Simulation summary

Compound	Space group	Case	measured	Theory	Remark	Result
Sb2 Se3	Pnma, No. 62	+0.75% [010] uniaxial strain	Sb2 Se3 (Pnma): a = 11.781, b = 3.977, c = 11.631 Å (powder X-ray diffraction, on the paper's own axes); unstrained Sb2 Se3 (orthorhombic, Pnma): density = 5.81 g/cm³	PBE+D3(BJ)	-	lattice constant a 11.65 Å; lattice constant b 4.019 Å; lattice constant c 11.28 Å; density 6.042 g/cm³; mean distance to the nearest neighbour 2.693 Å; shortest distance from Sb to its first shell of neighbours 2.641 Å
ordered HfSn0.5Si0.5O4	I-4m2, No. 119	-	-	PBE0@PBE	-	theoretical band gap 6.1 eV
As1 Ga3 P2	P3m1, No. 156	-	-	DFT (LDA)	-	lowest optical phonon at the zone centre (negative if imaginary) 62.35 cm⁻¹
Mn1 O4 V1	Pmn2_1, No. 31	+6.75% shear deformation between [100] and [001]	-	DFT-HSE06	-	magnetic moment 0.7 μB per atom
vacancy-ordered double perovskite Rb2TeCl6	Fm-3m, No. 225	-	-	GW (G₀W₀@PBE)	-	theoretical smallest direct gap 4.575 eV
Al1 B3 N4	Pmm2, No. 25	P = 2 GPa	-	PBE+D3(BJ)	-	lattice constant a 2.632 Å; lattice constant b 6.309 Å; lattice constant c 4.696 Å; density 2.458 g/cm³; mean distance to the nearest neighbour 1.496 Å; shortest distance from B to its first shell of neighbours 1.363 Å
ordered Mg0.5Zn0.5O	P3m1, No. 156	-	-	DFT (LDA)	-	elastic constant C33 160.0 GPa; elastic constant C44 46.46 GPa
Ga1 Ge1 Sc1 Se4	I-4m2, No. 119	-	-	DFT-r2SCAN	-	density of states at the Fermi level 0.238 states/eV per atom
half-Heusler HfPtGe	-	-	-	DFT-PBE	doubtful	electron effective mass 0.29 electron masses
L12 ScGa3	Pm-3m	-	-	LAK	-	density of states within about 0.2 eV of the Fermi level 0.378 states/eV per atom
Co3 Pd1 Si4	R3, No. 146	P = 8 GPa	-	DFT-PBEsol	-	change in volume -3.252 %
In2 N7 Sc4 Y1	R3m, No. 160	under biaxial strain of -3% in the (11-20) plane	-	PET-OMAD-S (machine-learned potential)	-	volume 11 Å³ per atom
O9 Sn2 Sr3 V1	C2/c, No. 15	-	-	PBE+U	-	lattice constant a 9.892 Å; lattice constant b 5.742 Å; lattice constant c 13.94 Å; β of the conventional cell 90.10 °
gamma-TiAl	P4/mmm	-	-	PW91	-	density of states within about 0.2 eV of the Fermi level 0.905 states/eV per atom; mean Fermi velocity 3.659 10⁵ m/s
ordered W0.5Mo0.5Se2	-	nanosheet, uniaxial strain of +0.75% in the sheet plane, transverse to the shortest primitive vector	-	SCAN	-	electron affinity 3.9 eV
C2 Si1	P3m1, No. 156	-	-	DFT-PBE	without LO-TO splitting	highest zone-center phonon 1104 cm⁻¹
Mg2 O3 Zn1	C2/m, No. 12	(001) plane strained biaxially by +1.5%, remaining dimensions unchanged	-	DFT-PBEsol	-	theoretical band gap 2.5 eV
cubic perovskite RbPbCl3	Pm-3m, No. 221	P = 0.5 GPa	-	DFT-PBE	-	volume 36 Å³ per atom
Cr2 Hf1 Mo4 Nb1	P4/mmm, No. 123	+1% [001] uniaxial strain	-	DFT-r2SCAN	-	volume 15 Å³ per atom
S3 Sb2	-	nanosheet	-	DFT-HSE06	-	theoretical smallest direct gap 1.375 eV
Ta2Mo2SeTe7	Pm	-	-	r²SCAN+rVV10	-	formation energy -0.4 eV per atom
Ga1 In5 P5 Sb1	P3m1, No. 156	-	-	PET-MAD-S 1.6 (machine-learned potential)	-	elastic constant C44 24.24 GPa; Poisson's ratio (Hill average) 0.299; Vickers hardness (empirical estimate) 4.316 GPa; longitudinal speed of sound in a polycrystal 4.524 km/s; transverse speed of sound in a polycrystal 2.422 km/s; elastic Debye temperature 271.4 K
C1 Ge4 Si7	Cm, No. 8	-	-	DFT (LDA)	-	density of states within about 0.4 eV of the Fermi level 0.101 states/eV per atom
ordered Si1.5Sn0.5C	I-4m2, No. 119	-	-	PET-OMat-S (machine-learned potential)	-	formation energy 0.2 eV per atom
Ni1 O2 Rb2	I4/mmm, No. 139	-	-	WC	-	largest spin moment on one atom 1.249 μB
Ge1 O2	R32, No. 155	-	Ge1 O2 (P42/mnm): volume = 9.21 Å³/atom (diffraction)	rigid-ion Morse (force field)	-	volume 20 Å³ per atom
Ba1 Hf1 O6 Sn1 Sr1	Pmmm, No. 47	under uniaxial strain of +1.6% in the [010] direction, other dimensions fixed	-	DFT-r2SCAN	-	electron effective mass 0.36 electron masses
Mg1 O6 Zn5	R3, No. 146	-	-	MACE-MPA-0+D3(BJ) (machine-learned potential)	-	shear modulus (Hill average) 39.75 GPa; Young's modulus (Hill average) 108.8 GPa; elastic constant C11 197.7 GPa; elastic constant C12 120.0 GPa; elastic constant C13 102.4 GPa; elastic constant C33 201.4 GPa
SrAl2SnO6	I-42m	-	-	DFT-PBEsol	-	electron effective mass 0.31 electron masses
BC2P	P2221	-1.2% uniaxial strain along [100]	-	PBE0@PBE	-	theoretical smallest direct gap 2.379 eV
Bi1 In4 Sb3	Pmm2, No. 25	-	-	DFT (LDA)	-	volume 34 Å³ per atom
Co1 P4	Immm, No. 71	-	-	SCAN	-	density of states within about 0.2 eV of the Fermi level 0.437 states/eV per atom